Calculated properties

monoclinic SnPb5S4Se2 (P2/m, #10) | hybrid DFT (HSE06) | computed maximum gap around the Fermi energy 0.261 eV | computed ε(lowest unoccupied) − ε(highest occupied) 0.261 eV
tetragonal FeIn2S4 (I41/amd, #141) | DFT-PBEsol | average DOS within approximately ±0.4 eV of the Fermi level 0.380 states/eV per atom | spin polarisation of the electronic states near the Fermi level -91.30 % | largest local spin magnetic moment μ_spin 3.054 Bohr magnetons
cubic YO(001) surface (Fm-3m, #225), 7.2 Å film | DFT-PBE | computed E_gap 0.00 eV
Nb2Se8I (I422) | DFT-PBEsol | cell volume per atom 25.8 Å^3/atom
CdHg2Zn3Se6 (Cm), (010) surface, 12.7 Å film | PBEsol+D3 | ionization potential 5.61 eV
Sn3GeSe4 (R3m) | PET-OMat-S (machine-learned potential) | bulk modulus K 35 GPa
TaB (Cmcm) | rev-vdW-DF2 | average DOS within approximately ±0.4 eV of the Fermi level 0.206 states/eV per atom
C54 TiGe2 (Fddd), (100) surface, 3.8 Å film | DFT-PBE | workfunction 4.08 eV
rock-salt LaS(001) surface (Fm-3m, #225), 14.5 Å film | PBE+SOC | average DOS within approximately ±0.2 eV of the Fermi level 0.470 states/eV per atom
clinoenstatite-type MgGeO3 | hybrid DFT (HSE06) | computed lowest direct bandgap 4.453 eV [experiment: MgGeO3 (Pbca): optical gap = 5.68 eV (polycrystal, 295 K, diffuse reflectance)]
monoclinic MoSSe (Cm, #8), ultrathin sheet, 1 layer | HSE06@PBE (remark: doubtful) | E_vac − E_CBM 3.30 eV
trigonal Zn3SeTe2 (P3m1, #156), neutral interstitial oxygen atom (O_{i}), 36-atom cell | HSE06@PBE | computed maximum gap around the Fermi energy 1.566 eV | computed ε(lowest unoccupied) − ε(highest occupied) 1.566 eV
monoclinic HfTiSi4(001) surface (P2/c, #13), 12.1 Å film | DFT-PBEsol | surface energy per unit area 2.02 J m⁻²
monoclinic B4N3P(010) surface (Cm, #8), 5.5 Å film | DFT-PBE (remark: doubtful: the cells may differ in a second way, such as a distortion that only some of them made, so their differences needn't come from the stated change) | E_vac − E_CBM 3.02 eV
rhombohedral InGaAl2Se6 (R3, #146) | DFT-PBE | cell volume per atom 22.6 Å^3/atom
MgCdZn2Te4 (Cm) | LAK | computed E_gap 2.08 eV
YSc2N3 (C2/m), neutral N vacancy (next to 5 Sc and 1 Y), 24-atom cell, from the pure elements | WC (remark: doubtful: it includes the strain energy of another functional's geometry) | defect formation enthalpy ΔHf 3.94 eV
monoclinic TiGeSi(001) surface (C2/c, #15), 10.7 Å film | DFT (LDA) | average distance from each atom to its closest neighbor 2.528 Å | separation of the film's two opposite outermost atomic planes 8.901 Å | minimum nearest-neighbour distance 2.456 Å
orthorhombic BaAg2TiSe4 (I222, #23) | PET-MAD-S 1.6 (machine-learned potential) (remark: without LO-TO splitting) | highest optical phonon frequency at Γ 323 1/cm
monoclinic WMoSe4 (C2/m, #12) | r2SCAN+D3(BJ) | computed lowest direct bandgap 1.347 eV [experiment: WMoSe4 (alloy, P63/mmc): smallest direct gap = 1.56 eV (optical absorption at room temperature)]
ScTaB2 (Pmn21), (100) surface, 4.7 Å film | DFT-PBE | average DOS within approximately ±0.2 eV of the Fermi level 0.538 states/eV per atom
monoclinic AlB3N4 (Pm, #6), neutral boron vacancy defect (Vac_{B}) (site 1 of 3), 32-atom cell | rev-vdW-DF2 (remark: doubtful: the moment doesn't fit the electron count, so bands are partly filled on this k-mesh) | total spin moment ms of the cell 2.871 Bohr magnetons | largest local spin magnetic moment μ_spin 0.381 Bohr magnetons
orthorhombic MoReS3Se (Pmn21, #31) | DFT (LDA) | average DOS within approximately ±0.4 eV of the Fermi level 0.422 states/eV per atom
monoclinic ZrTi3Si4 (Pm, #6) | DFT-PBE | lattice parameter along the a axis 5.099 Å | lattice constant b 3.688 Å | cell parameter along the c axis 6.674 Å
trigonal VMoN2(10-10) surface (P-3m1, #164), 4.8 Å film | DFT (r2SCAN) | surface energy per unit area 2.20 J m⁻²
scheelite-type RbTcO4(001) surface, 9.8 Å film | DFT (LDA) | ionization potential 7.82 eV
HfTiN (Cmmm), (100) surface, 13.9 Å film | DFT-PBEsol | surface energy per unit area 2.30 J m⁻²
cubic Rb4Ca3CdCl12 (Im-3m, #229) | SevenNet-l3i5+D3(BJ) (machine-learned potential) | bulk modulus K 28 GPa
orthorhombic AgCuAl (Imm2, #44), neutral aluminum-on-copper antisite (Al_{Cu}), 27-atom cell, from the pure elements | PET-OMat-S (machine-learned potential) (remark: doubtful) | defect formation enthalpy ΔHf 0.46 eV
anti-CdI2-type Ti2O (P-3m1), (11-20) surface, 4.5 Å film | DFT-PBE | workfunction 3.28 eV
monoclinic LuTaO4 (P2/c, #13) | DFT (r2SCAN) (remark: doubtful: it includes the strain energy of another functional's geometry) | heat of formation -3.52 eV per atom
CoCuFe4O8 (F-43m) | MACE-MPA-0 (machine-learned potential) | modulus of rigidity (Hill average) 58.24 GPa | Young's modulus (Voigt–Reuss–Hill average) 155.9 GPa | maximum phonon frequency at Γ (simulation cell) 569.1 1/cm | mixing energy relative to CuFe2O4 and CoFe2O4 in the I41/amd structure -8.783 meV atom⁻¹ | Poisson's ratio (Hill) 0.339 | longitudinal acoustic velocity (polycrystalline average) 6.918 km s⁻¹